hexagonal NbSi2 in P6/mmm, hexagonal was studied in PET-OMat-S (machine-learned potential), where its V/N equals 14.9 Å³ per atom. In experiments on NbSi2 (P6222), the volume is 14.60 Å³/atom (diffraction).
rhombohedral MgHg2Be2Te5 in R3m, rhombohedral was studied in HSE, where its calculated band gap equals 1.36 eV.
Within r²SCAN, monoclinic ordered Ga0.5In1.5NSb in Pm, monoclinic is found to have a lattice constant a of 5.810 Å, a b of 3.265 Å, a c-axis lattice parameter of 8.967 Å, a ρ_calc of 6.697 g/cc, an average nearest-neighbor distance ⟨dNN⟩ of 2.269 Å and a lattice parameter β (conventional cell) of 91.59 degrees.
UHg2 in P6/mmm was studied in HSE, where its total magnetic moment per atom equals 1.11 μB per atom.